First-principles data

formula; symmetry; system; functional; remark; result; experiment
rhombohedral SnTe₇S₁₆; R-3m, rhombohedral; -; HSE06+D3; -; "theoretical density 4.53 g/cm^3; energy above the convex hull of competing phases 128 meV atom⁻¹"; -
monazite-type LaAsO4; P21/c; neutral O vacancy; r2SCAN; -; change in total supercell magnetisation on introducing a vacancy 0.00 μB; -
monoclinic HfO₂; -; -; r2SCAN; -; average volume per atom 11.5 Å³ per atom; volume = 11.53 Å³/atom (diffraction)
orthorhombic TiOsGe(1 1 0) surface; Ima2, orthorhombic; -; r2SCAN; on the Ti2Os side of (110), with the saddle 1.01 eV below the gas; dissociative adsorption barrier of gas-phase H₂O (r2SCAN) 0.00 eV; -